Calculated properties

Q: What does r2SCAN meta-GGA give for CaVAsO6 (space group Cm) (+0.5% biaxial strain in the (001) plane)?
A: The computed energy band gap is 2.55 eV.

Task: estimate the HSE06@PBE result for molybdenum sulfide selenide (space group No. 187) (biaxially strained by +1.5% in the (0001) plane).
Answer: computed energy band gap 0.85 eV
As measured, MoSeS (P3m1) has a band gap of 1.96 eV (film, 1 layer, 13 K, scanning tunnelling spectroscopy).

Q: What does DFT (PBE) give for full-Heusler TaFe2Al?
A: The computed energy band gap is 0.27 eV.

Q: What does B3LYP give for tetragonal perovskite strontium stannate?
A: The computed energy band gap is 3.72 eV.
As measured, SrSnO3 (perovskite, Pnma) has an optical gap of 4.06 eV.

Q: What does r2SCAN meta-GGA give for Hg5SSe3Te (space group No. 44)?
A: The computed energy band gap is 0.00 eV.

Q: What does HSE06@PBE give for lead zirconate (space group No. 38) (biaxially strained by -0.8% in the (001) plane)?
A: The computed energy band gap is 3.66 eV.

Task: estimate the r²SCAN+rVV10 result for SiH (space group No. 164).
Answer: computed energy band gap 2.23 eV

Task: estimate the r2SCAN meta-GGA result for Bi2RuFeO6 (space group R3) (-2% biaxial strain in the (0001) plane).
Answer: computed energy band gap 0.00 eV